DFT results

According to r2SCAN, the (11-20) surface plane of Nb2GaC (niobium gallium carbide) (R-3m, #166) (slab thickness = 4.7 Å) has a surface energy per unit area of 2.4 J/m^2.

According to WC, Sn on the vanadium site in scheelite LuVO4 (1 of 4 replaced) has a computed widest DOS gap near the Fermi level EF of 2.550 eV and a computed gap between the highest occupied and lowest unoccupied levels of 0.000 eV. In experiments on undoped LuVO4 (I41/amd), the band gap is 3.8 eV (single crystal).

According to r2SCAN, YbZn2As2 (P-3m1) has a cell length a of 4.155 Å, a c lattice constant of 6.815 Å, a mass per unit volume of 7.394 g/cc, a mean nearest-neighbor separation of 2.602 Å and a minimum interatomic distance of 2.512 Å. Measurements on it find a = 4.16 Å (powder, Guinier X-ray diffraction).

At the r2SCAN level, Bi on the Ni site in wolframite-type NiMoO4 (1 of 4 replaced) (remark: not the ground state) shows a total spin magnetic moment of the cell of 5 μ_B and a max. atomic spin moment ms of 1.624 μ_B.

According to PBEsol, the neutral Sc vacancy in Mg-Sc-Au compound MgSc2Au (P4/mmm, #123) (32-site supercell, all Δμ = 0 relative to the elemental phases) has a defect formation enthalpy ΔHf of 1.5 eV.

According to HSE06, Ag2PdF4 (P21/c) has a computed band gap of 2.8 eV.

According to HSE06, a K2TiBr4I2(001) slab (C2/m, #12) (slab thickness = 18.7 Å) has a computed band gap of 2.4 eV.

At the SevenNet-0 (machine-learned potential) level, the (110) surface plane of GaNbO4 (gallium niobium oxide) (Pnc2, #30) (slab thickness = 8.5 Å) shows a surface energy per unit area of 0.9 J/m^2.